Simulation summary

1. InO$_6$Ti$_3$ in R3, #146: GGA-PBE average volume per atom 11.3 A^3/atom
2. Ruddlesden-Popper O$_4$Sr$_2$Zr in I4/mmm, #139: rigid-ion Morse (force field) average volume per atom 15.8 A^3/atom
3. LaO$_8$ScTa$_2$ in C222, #21: GGA-PBEsol average volume per atom 14.8 A^3/atom
4. GaIn$_2$K in F-43m, #216: GGA-PBEsol average volume per atom 25.3 A^3/atom
5. C14 Os$_2$Sc: GGA-PBEsol average volume per atom 16.3 A^3/atom
6. Ag$_2$CuSe$_4$Ta in P-42m, #111: GGA-PBEsol average volume per atom 26.0 A^3/atom
7. Cr$_3$Fe$_4$ in C2/m, #12: MEAM (force field) average volume per atom 11.8 A^3/atom
8. InB3Sb4 in Pmm2: PET-OMat-S (machine-learned potential) average volume per atom 21.9 A^3/atom
9. ScTaO4 in C2/c: LDA average volume per atom 10.5 A^3/atom
10. BiLiO$_3$ in R-3, #148: SevenNet-l3i5 (machine-learned potential) average volume per atom 13.1 A^3/atom
11. MgCd2ZnTe3S in P1: PET-OMat-S (machine-learned potential) average volume per atom 31.2 A^3/atom
12. scheelite-type MoO$_4$Sr: SevenNet-l3i5 (machine-learned potential) average volume per atom 15.3 A^3/atom; vs measured: volume 14.64 Å³/atom (298 K, diffraction)
13. CTa$_2$ in Fd-3m, #227: MACE-MPA-0 (machine-learned potential) average volume per atom 13.8 A^3/atom; vs measured: CTa2 (P-3m1): volume 13.77 Å³/atom (293 K, diffraction)
14. Li2BiSbO6 in R3: GGA-PBE average volume per atom 12.5 A^3/atom
15. NiRu$_2$ in P-3m1, #164: GGA-PBEsol average volume per atom 12.6 A^3/atom
16. Ba$_2$STe in P4/mmm, #123: SevenNet-l3i5 (machine-learned potential) average volume per atom 38.9 A^3/atom